Calculated properties

We ran r²SCAN+U on CrCl (space group Cmcm) and found that its formation energy per atom is -0.5 eV/atom.
We ran a test of r²SCAN's magnetic order (no splitting calculated) on Co(OH)2 (space group P-3m1) and found that its mean altermagnetic spin-splitting energy calculated with the HSE06 hybrid functional is 0.000 eV.
We ran r²SCAN+U on NiBO3 (space group R-3) and found that its magnetic moment per atom is 0.2 Bohr magnetons per atom.
Experimentally, Cs2PtBr6 (Fm-3m) has an optical gap of 1.88 eV (powder). We ran HSE on vacancy-ordered double perovskite Cs2PtBr6 (space group Fm-3m) and found that its calculated minimum direct band gap is 2.28 eV and its calculated SOC-corrected band gap is 2.21 eV.
When LiAcHfO4 (space group P4/nmm) is calculated with r²SCAN, the volume per atom is 14 Å³ per atom.
Measurements on TeO3 (R-3c) find a formation enthalpy of -348 kJ/mol (298 K). We ran r²SCAN on TeO3 (space group Imma) and found that its formation energy per atom is -0.9 eV/atom.
We ran r²SCAN on Rb2AgF4 (space group I4/mmm) and found that its calculated electronic band gap is 0.0 eV.
We ran r²SCAN+rVV10 on Tl2TeSe4 (space group Pmn2_1) and found that its crystal density is 6.84 g/cm3 and its cohesion energy is 2.77 eV/atom.
When La2ScGaO6 (space group R-3) is calculated with derived from the RPA on formation and cohesion (on PBEsol's orbitals), the random-phase approximation (RPA) formation energy E_f normalized per O atom is -5.54 eV.
We ran r²SCAN on NaBaCrH6 (space group F-43m) and found that its max. atomic moment is 2.08 μB, its net magnetization is 0.00 T and its lowest energy among non-FM spin configurations, referenced to FM is -1 meV per magnetic atom.
When Mn2MoCl7 (space group C2) is calculated with r²SCAN+rVV10, the volume per atom is 22 Å³ per atom.
When CsInSnTe4 (space group I-4) is calculated with r²SCAN+rVV10, the formation energy per atom is -0.6 eV/atom.
We ran r²SCAN on Ba2ThSb4 (space group C2/m) and found that its formation energy per atom is -1.0 eV/atom.
When Ti2GeO6 (space group C2) is calculated with HSE, the formation energy per atom is -2.7 eV/atom.
We ran HSE on Ba3Ag2AuP3 (space group Cmcm) and found that its calculated minimum direct band gap is 0.79 eV.
When EuIrSnGe (space group Cmc21) is calculated with r²SCAN, the elastic shear modulus is 35 GPa and the Young modulus is 90 GPa.